First-principles data

Crystal  Symmetry  Case  Functional  Remark  Result  experimental value
double perovskite Ba$_2$ScNbO$_6$  Fm$\bar{3}$m  holes  HSE06 with spin–orbit coupling  -  Seebeck coefficient at 900 K (doping 1e+18 per cm³) 848 μV/K; Seebeck coefficient at 900 K (doping 1e+19 per cm³) 650 μV/K; Seebeck coefficient at 900 K (doping 1e+20 per cm³) 451 μV/K; Seebeck coefficient at 900 K (doping 1e+21 per cm³) 253 μV/K  -
BaGe$_2$P$_2$  P4$_2$mc  evaluated at temperature T = 600 K  DFT (r2SCAN)  -  lattice thermal conductivity within one 100 nm grain (a) 0.82 W/(m K); lattice thermal conductivity within one 100 nm grain (b) 0.82 W/(m K); lattice thermal conductivity within one 100 nm grain (c) 0.77 W/(m K)  -
TlCuPS$_3$  P2$_1$/c  electrons in the conduction band  r²SCAN with spin–orbit coupling  -  Seebeck coefficient at 600 K (doping 1e+18 per cm³) -549 μV/K; Seebeck coefficient at 600 K (doping 1e+19 per cm³) -354 μV/K; Seebeck coefficient at 600 K (doping 1e+20 per cm³) -185 μV/K; Seebeck coefficient at 600 K (doping 1e+21 per cm³) -72 μV/K  -
BiAuSeS  R3m  -  r²SCAN+rVV10  has imaginary modes  most imaginary phonon frequency -11 cm-1; highest phonon frequency 383 cm-1; highest longitudinal phonon frequency at gamma 383 cm-1  -
orthorhombic perovskite potassium manganese fluoride  Pnma  -  r²SCAN+U and HSE06  -  highest polar longitudinal frequency 491 cm-1  -
V$_2$O$_5$ (vanadium pentoxide)  P2$_1$/c  -  r²SCAN+rVV10  -  calculated least direct gap 2.45 eV  V2O5 (Pmmn): smallest direct gap = 2.3 eV (powder, diffuse reflectance)
ordered Cd$_{0.5}$Zn$_{0.5}$SiP$_2$  I$\bar{4}$  electrons in the conduction band  HSE06 with spin–orbit coupling  -  Seebeck coefficient at 600 K (doping 1e+18 per cm³) -548 μV/K; Seebeck coefficient at 600 K (doping 1e+19 per cm³) -354 μV/K; Seebeck coefficient at 600 K (doping 1e+20 per cm³) -190 μV/K; Seebeck coefficient at 600 K (doping 1e+21 per cm³) -70 μV/K  -
BiSiTe$_3$  P$\bar{3}$1m  -  r²SCAN+rVV10 and r²SCAN  -  mean longitudinal polar phonon 15 meV  -